Bi3Sb3Se4Te5 in Cm, #8, 2D form, thickness of 2 layers
functional: optB88-vdW
remark: doubtful
VBM depth below vacuum: 5.06 eV

(110)-oriented bronze-phase titanium dioxide surface, t_film = 7.1 Å
functional: DFT-PBEsol
VBM depth below vacuum: 7.37 eV
experiment: TiO2 (P42/mnm): ionisation energy 8.2 eV ((110) face)

YScInN3 in Imm2, (010) surface, 4.7 Å film
functional: DFT-PBEsol
VBM depth below vacuum: 3.89 eV

(100)-oriented t-hafnium oxide surface, t_film = 9.0 Å
functional: PBE+rVV10L
VBM depth below vacuum: 5.09 eV

palladium diselenide (PdSe2) in Pa-3, #205, (010) facet, t_film = 6.4 Å
functional: DFT (r2SCAN)
VBM depth below vacuum: 5.29 eV

Y2Sc3N5 in Immm, (010) surface, 7.0 Å film
functional: DFT-PBEsol
VBM depth below vacuum: 3.37 eV

(11-20)-oriented ordered Ga0.5Al0.5N surface in R3m, #160, t_film = 7.8 Å
functional: PBE0@PBE
VBM depth below vacuum: 6.93 eV

(010)-oriented ordered GeS0.5Te0.5 surface in Cm, #8, t_film = 8.1 Å
functional: DFT (LDA)
VBM depth below vacuum: 5.17 eV